Simulation summary

Crystal, Space group, Case, experimental value, Theory, Work function [eV]
MnPd3Cu4, Immm, (010) surface, -, DFT (r2SCAN), 4.5
3C-silver(100), -, -, "work function = 4.64 eV (fcc, (100) face, photoelectric measurement)", r²SCAN+rVV10, 4.3
orthorhombic Hf3PN(130), Cmcm, -, -, DFT (r2SCAN), 3.5
HfNi3, Pmmn, "(012) surface, no spin", -, r²SCAN+rVV10, 4.2
orthorhombic BiGa2Te3(010), Immm, -, -, RPBE, 4.5
Ir2Al3, Immm, (110) surface, -, DFT (r2SCAN), 4.8
hexagonal Mg3In(0001), P6_3/mmc, -, -, r²SCAN+rVV10, 3.7
rhombohedral GaSn2Bi(11-20), R3m, -, -, r²SCAN+rVV10, 4.3
rock-salt indium monotelluride(100), -, -, -, r²SCAN+rVV10, 4.5
tetragonal EuInN(210), P4/nmm, -, -, DFT (r2SCAN), 3.0
orthorhombic DyRhSb(210), Pnma, -, -, DFT (r2SCAN), 3.7
tetragonal V2Ru3In(001), P4/mmm, -, -, DFT (r2SCAN), 4.0
WMo, Cmmm, (112) surface, -, DFT (PBEsol), 4.4
monoclinic In2GeSe(001), P2_1/m, -, -, r²SCAN+rVV10, 3.7
rhombohedral Ta5W2(11-20), R-3m, -, -, r²SCAN+rVV10, 5.0
monoclinic Pd5Si(11-1), C2/m, -, -, DFT (r2SCAN), 4.7